Q: What does BLYP give for Er3Al5O12 [No. 230]?
A: The longitudinal elastic wave velocity is 7.04 km s⁻¹, the transverse sound velocity v_t is 4.12 km s⁻¹ and the Debye temperature is 608 K.
In experiments on it, the Debye temperature is 630 K.

Q: What does PBE+D3 give for CrCl2 [Pnnm] (remark: D3 may have made this false)?
A: The Cr spin moment is 3.28 Bohr magnetons.
Measurements on CrCl2 (Pnnm) find an ordered moment of 3.68 μB (for Cr, 4.2 K).

Q: What does r2SCAN give for cubic GaN?
A: The Γ-point TO mode frequency is 546 cm^-1.
In the lab, it shows a zone-centre TO phonon of 555 cm⁻¹ (zincblende, 298 K, Raman).

Q: What does RPBE give for Ca2CuO3 [Immm]?
A: The calculated energy gap is 0.35 eV.
Measurements on it find a band gap of 1.7 eV (electron spectroscopy).

Q: What does vdW-DF3-opt2 give for zircon GdVO4 (remark: in its own antiferromagnetic order)?
A: The magnetic moment is 0.00 Bohr magnetons per atom.

Task: estimate the rVV10 result for skutterudite CeRu4P12.
Answer: ΔE_f -0.63 eV atom⁻¹

Q: What does PBE give for B20 CoSi?
A: The cell volume per atom is 10.9 A^3/atom.

Q: What does HSE06 give for rock salt PbTe [No. 225]?
A: The cell volume per atom is 34.6 A^3/atom.
Experiment gives it a volume of 29.18 Å³/atom (diffraction).

Q: What does AM05 give for Gd5Si3 [P63/mcm]?
A: The cell length a is 8.481 angstrom and the lattice parameter c is 6.297 angstrom.
Experimentally, it has a = 8.51, c = 6.39 Å (Mn5Si3 type).

Q: What does HSE06 give for chalcostibite CuSbS2?
A: The calculated minimum direct band gap is 1.70 eV.
Experimentally, it has a smallest direct gap of 1.41 eV (orthorhombic chalcostibite, powder, UV-VIS-NIR diffuse reflectance).

Q: What does r2SCAN0 give for CaAlSiN3 [Cc] (on the r2SCAN structure)?
A: The calculated energy gap is 5.77 eV.
When CaAlSiN3 (Cmc21) is measured, the optical gap is 5.3 eV (powder, absorption edge, approximate, diffuse reflection).

Q: What does r2SCAN0 give for CsVO3 [No. 57] (r2SCAN-optimized structure)?
A: The calculated minimum direct band gap is 5.78 eV.

Task: estimate the HSEsol result for cotunnite-type SnCl2 [No. 62].
Answer: cell length a 7.827 angstrom, b-axis length 4.275 angstrom and lattice parameter c 9.491 angstrom
Experiment gives it a = 7.793, b = 4.43, c = 9.207 Å (diffraction, on the paper's own axes).

Q: What does revTPSS give for Ti3AlC2 [P63/mmc]?
A: The longitudinal elastic wave velocity is 9.01 km s⁻¹, the transverse sound velocity v_t is 5.63 km s⁻¹ and the Debye temperature is 793 K.
When it is measured, the longitudinal speed of sound is 8880 m/s (312 MAX phase), the transverse speed of sound is 5440 m/s (312 MAX phase) and the Debye temperature is 765 K (312 MAX phase, calorimetric).

Task: estimate the PBE0 result for Cs2W3O9(TeO3) [No. 173].
Answer: cell volume per atom 16.5 A^3/atom
In the lab, it shows a volume of 16.03 Å³/atom (296 K, diffraction).

Q: What does HSE06 give for CsTbCdSe3 [No. 63] (r2SCAN+rVV10 optimized structure) (remark: 4f levels left out)?
A: The calculated energy gap is 3.09 eV.
Experimentally, it has a band gap of 2.6 eV (single crystal, (001) face).